orthorhombic K2MgH4 [Pnma]
functional: HSEsol
calculated Eg: 4.90 eV

cubic ZnIn2S4 [Fd-3m]
functional: r2SCAN+rVV10
weighted surface energy of the Wulff shape: 0.67 J/m²
equilibrium morphology flatness: 1
particle elongation (Gibbs–Wulff construction): 1
Wulff crystal sphericity: 0.98
ΔEf (5 nm particle): -0.729 eV/atom

orthorhombic Ac3Cu4Si4 [Pmmn]
functional: r2SCAN meta-GGA
net magnetic moment μ: 0.00 μB per atom

cubic HgCd7Te8 [F-43m]
functional: HSE06+D3
calculated Eg: 1.38 eV

rhombohedral Zr2MoAl3 [R-3m]
functional: r2SCAN meta-GGA
bulk modulus: 138 GPa

CeSi [Pnma]
functional: r2SCAN meta-GGA
remark: the magnetic order is undecided
net magnetic moment μ: 0.73 μB per atom
measured: saturation moment per atom 0.875 μB (orthorhombic FeB-type, single crystal)

triclinic Ca2As2O7 [P-1]
functional: r2SCAN meta-GGA
average volume per atom: 13.0 Å^3/atom

orthorhombic Fe3BO6 [Pnma]
functional: r2SCAN+U
formation enthalpy: -1.95 eV/atom

monoclinic LaNd3Ga4O12 [Pm]
functional: HSE06 hybrid DFT
remark: 4f levels left out
calculated Eg^SOC: 5.54 eV

monoclinic K3AlTe3 [P21/c]
functional: r2SCAN+rVV10
rigidity modulus: 7 GPa
elastic modulus: 19 GPa

Sr2InMoO5N [Cmc21], (010) surface
functional: r2SCAN meta-GGA
remark: perhaps lowered by a distortion
surface formation energy: 0.54 J/m²

monoclinic Na3PtO4 (10-1) [P2/c]
functional: r2SCAN meta-GGA
surface formation energy: 0.85 J/m²

orthorhombic MgCoSi [Pnma]
functional: r2SCAN meta-GGA
rigidity modulus: 66 GPa
elastic modulus: 169 GPa

monoclinic RbKBa4O5 [P2/m]
functional: r2SCAN+rVV10
calculated Eg: 1.77 eV

orthorhombic Ba3Ge4Se [Pnma]
functional: the study of doping limits (r2SCAN, against HSE06's band edges)
p-type doping limit above the VBM: -0.16 eV
n-type doping limit below the CBM: -0.28 eV

orthorhombic Tl2AgAuHfTe4 [Pccm]
functional: r2SCAN meta-GGA
net magnetic moment μ: 0.00 μB per atom